Computed values

r²SCAN run on Cs2RuBr2Cl4 (I4/mmm, #139) finished: density = 3.878 g/cm³, mean distance to the nearest neighbour = 2.678 Å, lattice constant a = 7.486 Å, lattice constant c = 10.21 Å, mean distance from Br to its nearest neighbour = 2.505 Å, mean distance from Cl to its nearest neighbour = 2.341 Å
PET-MAD-S 1.6 (machine-learned potential) run on Au4Se4Br3F (P1) finished: bulk modulus = 14 GPa
PBEsol+D3(BJ) run on Cu2Bi2O2SSe (P4mm, #99), under uniaxial strain of -2.4% in the [001] direction finished: computed smallest direct gap = 0.650 eV [experiment: unstrained BiCuOS0.5Se0.5 (alloy, P4/nmm): band gap 0.89 eV (infrared diffuse reflectance)]
PBEsol run on CaEu5Zn4Ga2 (I4/mmm, #139) finished: density of states within about 0.4 eV of the Fermi level = 2.413 states/eV per atom, spin polarisation near the Fermi level = 75.16 %, shear modulus (Hill average) = 26.50 GPa, Young's modulus (Hill average) = 65.51 GPa, highest zone-centre vibration of the computed cell = 167.6 cm⁻¹, largest spin moment on one atom = 6.819 μB
r²SCAN run on CsRb2TlCl4 (I4/mmm, #139) finished: density = 3.630 g/cm³, mean distance to the nearest neighbour = 3.272 Å, lattice constant a = 6.685 Å, lattice constant c = 13.31 Å, mean distance from Rb to its 6 nearest neighbours = 3.340 Å, mean distance from Cs to its 6 nearest neighbours = 3.388 Å
r²SCAN run on WRe2O8 (P-3m1, #164) finished: density of states within about 0.4 eV of the Fermi level = 0.339 states/eV per atom
r²SCAN+D3(BJ)-ATM run on Ba2GaNbO6 (Fm-3m), +3% biaxial strain in the (111) plane, other dimensions held (remark: without LO-TO splitting) finished: top optical phonon = 711 cm⁻¹
PBEsol+DMFT run on Ni2Si (P-62m, #189) finished: largest lasting moment of a d shell in the paramagnet = 0.047 μB, largest instantaneous moment of a d shell = 0.976 μB, mass enhancement of the quasiparticles = 1.237
vdW-DF-C09 run on MoVS4 (P2/m, #10) finished: energy of formation = -1.06 eV per atom
PBEsol run on Rb2TeSOF4 (Cm) finished: transverse speed of sound in a polycrystal = 1.354 km/s, elastic Debye temperature = 166.1 K
PET-OMAD-S (machine-learned potential) run on Nb3Cu (Pm-3n, #223) finished: volume = 16.2 Å³ per atom
HISS run on K2CrH5 (P4/mmm, #123) (remark: not the ground state) finished: bulk modulus = 22 GPa